Computed values

Q: What does HISS give for Hf2 In1 Nb1 [Cmcm]?
A: The calculated band gap is 0.0 eV.

Q: What does r2SCAN give for Fe3 Mo1 Te4 [P-43m] (remark: doubtful)?
A: The magnetic moment is 1.0 μB/atom.

Task: estimate the mBEEF result for ordered Hf1.5Ti0.5Pt3 [Amm2] (under biaxial strain of +1% in the (001) plane).
Answer: density of states within about 0.2 eV of the Fermi level 0.473 states/eV per atom

Task: estimate the vdW-DF result for Mg2 S3 Zn1 [P3m1].
Answer: calculated band gap 2.7 eV

Task: estimate the mBJ result for Ba1 Bi1 La1 O6 Sr1 [Cm].
Answer: electron effective mass 0.58 m_e

Task: estimate the HSE06 result for S7 Y5 [C2/m] (remark: doubtful: it includes the strain energy of another functional's geometry).
Answer: formation energy -2.3 eV/atom

Q: What does PBEsol give for Ge1 P1 Pt5 [P4/mmm]?
A: The volume is 15 Å³/atom.

Q: What does HSE06 give for As1 Te1 U1 [I4/mmm] (remark: doubtful)?
A: The volume is 26 Å³/atom.
Experiment gives it a volume of 24.74 Å³/atom (diffraction).

Task: estimate the rev-vdW-DF2 result for Ga1 In2 S1 Se2 [P3m1] (sheared by +1.2% between the [1-100] and [0001] axes).
Answer: calculated band gap 0.3 eV

Task: estimate the PBEsol result for La1 O1 Si1 [C2/m].
Answer: density 5.152 g/cm³, mean distance to the nearest neighbour 2.394 Å, lattice constant a 6.821 Å, lattice constant b 3.940 Å, lattice constant c 9.068 Å and β of the conventional cell 104.5 °

Task: estimate the r2SCAN result for InPbSb [P63mc] (+3% biaxial strain in the (0001) plane).
Answer: strain normal to the (0001) plane -2.592 %

Q: What does MGGAC give for CaCu2O3 [Pmmn] (+1% biaxial strain in the (001) plane)?
A: The density of states within about 0.4 eV of the Fermi level is 0.287 states/eV per atom.

Task: estimate the MACE-MPA-0 (machine-learned potential) result for Co1 In4 Mn3 [P4/mmm] (remark: without LO-TO splitting).
Answer: highest zone-center phonon 175 cm-1

Q: What does HSE03 give for CdMg3Se4 [Pmm2]?
A: The calculated smallest direct gap is 2.719 eV and the median energy of the optical transitions is 6.588 eV.

Task: estimate the SCAN result for ordered Ta2V3Ge0.5Si0.5 [P-3m1] ((0001)-plane biaxial strain: +2%, cell clamped out of plane).
Answer: density of states within about 0.4 eV of the Fermi level 1.093 states/eV per atom

Q: What does HLE16 give for C4H5N3Se5 [P-1] (remark: doubtful)?
A: The electron effective mass is 2.77 m_e.